DFT results

At the PET-OMAD-S (machine-learned potential) level, Nb₃AsP₂ [C2, No. 5] (+2.4% (100) biaxial strain) shows an atomic volume of 16.6 A^3/atom.

At the GGA-PBEsol level, zinc-blende HfC shows an atomic volume of 15.6 A^3/atom.

According to GGA-PBEsol, NbCrCSi [R3m, No. 160] (-2% (0001) biaxial strain) has an atomic volume of 11.9 A^3/atom.

According to PET-MAD-S 1.6 (machine-learned potential), ordered Ge₀.₄Si₀.₆ [C2/m, No. 12] has an atomic volume of 21.1 A^3/atom.

According to GGA-PBEsol, AlYO₃ [R32, No. 155] (+1% (0001) biaxial strain) has an atomic volume of 11.4 A^3/atom. In the lab, unstrained AlYO3 (P63/mmc) shows a volume of 12.34 Å³/atom (diffraction).

At the PET-OMat-S (machine-learned potential) level, Mo2S3 [P21/m] (-1.2% biaxial strain in the (100) plane) shows an atomic volume of 16.4 A^3/atom. Experiment gives unstrained Mo2S3 (P21/m) a volume of 16.48 Å³/atom (diffraction).

According to GGA-PBEsol, BiNiO3 [R3c] has an atomic volume of 11.1 A^3/atom.

At the CHGNet 0.3.0 (machine-learned potential) level, thortveitite-type Mg₂As₂O₇ shows an atomic volume of 12.3 A^3/atom. In experiments on it, the volume is 11.77 Å³/atom (diffraction).

At the PBE+D3(BJ) level, ZrSeTe [P6₃mc, No. 186] shows an atomic volume of 26.7 A^3/atom.

At the PET-OMAD-S (machine-learned potential) level, Nb₂Zr₅N₇ [C2/m, No. 12] shows an atomic volume of 11.4 A^3/atom.

According to MACE-MPA-0 (machine-learned potential), Ru₃NbO₈ [Cmmm, No. 65] has an atomic volume of 11.3 A^3/atom.

At the CHGNet 0.3.0 (machine-learned potential) level, ordered AgCl₀.₂₅I₀.₇₅ [Cm, No. 8] (at p = 0.5 GPa) shows an atomic volume of 33.3 A^3/atom.

According to PET-OMat-S+D3(BJ) (machine-learned potential), AlGa₂P₃ [Imm2, No. 44] has an atomic volume of 20.2 A^3/atom.

At the MACE-MPA-0 (machine-learned potential) level, CoMoSi [P6̄2m, No. 189] shows an atomic volume of 12.4 A^3/atom.

According to SevenNet-0 (machine-learned potential), ZnCd₂SeTe₂ [Imm2, No. 44] has an atomic volume of 31.8 A^3/atom.

At the DFT-LDA level, BiAgNCl [R3m, No. 160] shows an atomic volume of 18.6 A^3/atom.